Computed values

Mg3Bi7 (R-3m)
functional: r²SCAN+rVV10
volume: 33 Å³/atom

rubidium chlorate (RbClO3) (R3m)
functional: r2SCAN
formation energy: -0.8 eV/atom
observed: formation enthalpy = -392.4 kJ/mol, or -0.8134 eV/atom (298 K)

GdNiSi3 (Cmmm)
functional: PBE
largest atomic moment: 6.97 μB
magnetisation: 0.00 T
size of the spin polarisation at Fermi level: 0.0 %
lead of parallel spins over the best other order: -4 meV per magnetic atom

CaAu5In (I-4m2)
functional: r2SCAN
density: 13.47 g/cm³
energy above competing phases: -19 meV/atom
cohesive energy: 3.55 eV/atom
states at Fermi level: 0.30 per eV per atom

potassium hexafluoroniobate(V) (KNbF6) (P-31c), compare: structure
functional: PBE against the same structure
energy in PBE above the lower structure in its try's report: -6 meV per atom

RbMn2PTe (I4mm)
functional: PBEsol
calculated least direct gap: 0.22 eV

EuIrGaSn (Amm2)
functional: r2SCAN
magnetic moment: 1.7 μB/atom

tin(II) fluoride (SnF2) (P4_12_12)
functional: PBE
volume: 20 Å³/atom
observed: SnF2 (P212121): volume = 18.11 Å³/atom (diffraction)

Ge2TeSe (R3m)
functional: HSE06
calculated least direct gap: 0.90 eV

CsAs3O4Cl2 (P1)
functional: r²SCANh
energy above competing phases: 35 meV/atom

LiMg3Mn2Te6 (P1)
functional: r2SCAN
largest atomic moment: 4.29 μB
magnetisation: 0.27 T
size of the spin polarisation at Fermi level: 100 %
lead of parallel spins over the best other order: 31 meV per magnetic atom

NH4Sn2I5 (P31m)
functional: r2SCAN
formation energy: -0.4 eV/atom

VP2O7 (P2_1)
functional: PBE+U
volume: 13 Å³/atom
observed: volume = 12.38 Å³/atom (diffraction)

TiVBe4 (P-3m1)
functional: r2SCAN
volume: 10 Å³/atom

AlB2-type CrB2 (P6/mmm), no spin
functional: r2SCAN
formation energy: -0.2 eV/atom
observed: CrB2 (hexagonal, P6/mmm): formation enthalpy = -30 kcal/mol

H3Br3O2 (P1)
functional: optB86b-vdW
formation energy: -0.5 eV/atom

NaCuSnSe2 (P4/nmm)
functional: HSE06
calculated band gap: 0.7 eV

MnZrS2 (P6_3/mmc)
functional: r2SCAN
largest atomic moment: 4.16 μB
magnetisation: 0.00 T
size of the spin polarisation at Fermi level: 0.0 %
lead of parallel spins over the best other order: -88 meV per magnetic atom

chalcopyrite copper aluminum sulfide
functional: r2SCAN
density: 3.50 g/cm³
energy above competing phases: -62 meV/atom
cohesive energy: 4.32 eV/atom
observed: density = 3.47 g/cm³ (chalcopyrite)

CsVF3 (P63/mmc)
functional: PBE+U
magnetic moment: 0.0 μB/atom

dimanganese trioxide (Mn2O3) (C2/c)
functional: r2SCAN
density: 5.14 g/cm³
energy above competing phases: 29 meV/atom
cohesive energy: 5.04 eV/atom
observed: Mn2O3 (Ia-3): cohesive energy = 2267.9 kJ/mol (298.15 K, atomisation enthalpy at 298 K); Mn2O3 (cubic, Ia-3): density = 5 g/cm³ (298 K)

LiPaCu2P2 (P-3m1)
functional: r2SCAN
shear modulus: 62 GPa
Young's modulus: 147 GPa

chalcopyrite CuBSe2
functional: r²SCAN+rVV10
calculated band gap: 1.7 eV

Ni3Be2Bi (P4/nmm)
functional: r²SCAN+rVV10
density: 8.67 g/cm³
energy above competing phases: 35 meV/atom
cohesive energy: 4.44 eV/atom
states at Fermi level: 0.30 per eV per atom

lithium magnesium germanate (Li2MgGeO4) (Pmn2_1)
functional: PBE
calculated least direct gap: 3.86 eV
observed: band gap = 5.47 eV (orthorhombic Pmn2_1, powder, 300 K, diffuse reflectance spectroscopy)

Ba3GaS4Cl (Pnma)
functional: r2SCAN
electronic permittivity by r2SCAN: 4.51

NaCo3Ru4O12 (Im-3)
functional: r2SCAN
formation energy: -1.2 eV/atom

TaNi2Be (Fm-3m)
functional: PBE
formation energy: -0.2 eV/atom

AcAuNb2O7 (P4/mmm)
functional: HSE06
calculated band gap: 1.6 eV

U2Pt2Sn (P4/mbm)
functional: r2SCAN
density: 14.45 g/cm³
energy above competing phases: -30 meV/atom
cohesive energy: 5.94 eV/atom
states at Fermi level: 0.91 per eV per atom

antifluorite Mg2Sn (Fm-3m)
functional: r2SCAN
density: 3.60 g/cm³
energy above competing phases: -65 meV/atom
cohesive energy: 2.49 eV/atom
observed: density = 3.57 g/cm³ (antifluorite)

Cs2PoCl6 (Fm-3m)
functional: r2SCAN
reflectance at 58.4 nm by TDDFT: 12.5 %
reflectance at 30.4 nm by TDDFT: 0.29 %
depth of absorption at 58.4 nm by TDDFT: 10.2 nm
depth of absorption at 30.4 nm by TDDFT: 138.7 nm